First-principles data

SrAgP (space group P-6m2) / PBEsol (remark: doubtful: two programs disagree under PBEsol) / resistivity at 300 K 102 μΩ cm
GaLiSSe (space group I212121, orthorhombic) / HISS / calculated smallest direct gap 4.269 eV / hole mass (harmonic mean over directions) 0.562 m_e
Ba2BiO6Ta (space group C2/m, monoclinic) / r2SCAN / lowest optical phonon at the zone centre (negative if imaginary) 55.88 cm⁻¹
CdF6Si (space group R-3, rhombohedral) / LDA (remark: doubtful: it includes the strain energy of another functional's geometry) / formation energy -3.1 eV/atom
GePt2 (space group I4/mmm, tetragonal), in the Pt2Si lattice / HSE12 / density of states within about 0.2 eV of the Fermi level 0.196 states/eV per atom / mean Fermi velocity 13.12 10⁵ m/s
A15 tungsten, under biaxial strain of +2.4% in the (110) plane, other dimensions fixed / r2SCAN / calculated band gap 0.0 eV [experiment: unstrained W (β, Pm-3n): band gap = 0 eV (a metal, no gap)]
ordered InAs0.25Sb0.75 (space group Amm2, orthorhombic) / PET-MAD-S 1.6 (machine-learned potential) / formation energy -0.3 eV/atom
α-cadmium diphosphide / M06-SX / calculated band gap 2.1 eV [experiment: CdP2 (P43212): band gap = 2.02 eV (single crystal, 293 K)]
TaN (space group P-62m), -0.8% biaxial strain in the (0001) plane / TM / density of states within about 0.2 eV of the Fermi level 0.092 states/eV per atom / energy relative to the unstrained cell 3.346 meV/atom / mean in-plane stress, positive in tension -5.679 GPa
AgAuPt8 (space group P2/m, monoclinic) / r2SCAN / longitudinal speed of sound in a polycrystal 3.936 km/s / transverse speed of sound in a polycrystal 1.639 km/s / elastic Debye temperature 220.8 K
MoRuVW (space group F-43m, cubic) / OFR2 / density of states within about 0.2 eV of the Fermi level 0.942 states/eV per atom / mean Fermi velocity 3.381 10⁵ m/s
Tl2SnPbBr6 (space group R3) / HSE06 / calculated band gap 2.7 eV
BeCdSeTe3Zn2 (space group Pm, monoclinic), P = 4 GPa / HLE16 / mean electronic relative permittivity 6.062 / long-wavelength refractive index (mean over directions) 2.462
BGa2P3 (space group Imm2, orthorhombic) / HISS / volume 17 Å³/atom
As4OS3 (space group P1, triclinic), -3% isotropic strain within the (001) plane / r²SCAN+D3(BJ) / longest distance from S to its first shell of neighbours 2.296 Å / strain normal to the (001) plane 2.285 %
Fe2Ga2La (space group I4/mmm, tetragonal) / optPBE-vdW / lowest optical phonon at the zone centre (negative if imaginary) 70.32 cm⁻¹